According to r2SCAN, a 2D sheet of WSe2 has a VBM depth below vacuum of 5.32 eV. According to PBEsol, a Cd-for-Au substitution in Cr3Si-type V3Au (1 in 8) has a substitutional energy of 1.39 eV. According to PET-OMat-S (machine-learned potential), the (0 1 0) facet of W3Ge2Si4 (#42) (6.9 Å film) has a γ_surf of 1.67 J m-2. At the PBEsol level, the (11-20) facet of Sn3SeTe2 (#164) (4.4 Å film) shows a γ_surf of 0.26 J m-2. As measured, Mn2SeTe (alloy, P63mc) has a band gap of 2.7 eV (film, UV-visible optical transmission). At the rev-vdW-DF2 level, a 2D sheet of Mn2SeTe (#99) (3 layers) shows a calculated bandgap energy of 0.00 eV. At the HSE06@PBE level, a neutral S vacancy defect (site 5 of 6) in CdHgS2 (#156) (36-atom cell) shows a calculated width of the largest electronic gap close to E_F of 1.287 eV and a calculated gap between the highest occupied and lowest unoccupied levels of 1.287 eV. At the LDA level, a 2D sheet of NiTiCl6 (#146) (2 layers) (remark: doubtful) shows an electron effective mass m* of 2.67 m_e. According to rev-vdW-DF2, the (1 1 0) facet of WGeSi (#107) (9.2 Å film) has an average DOS within approximately ±0.2 eV of the Fermi level of 0.601 states/eV per atom.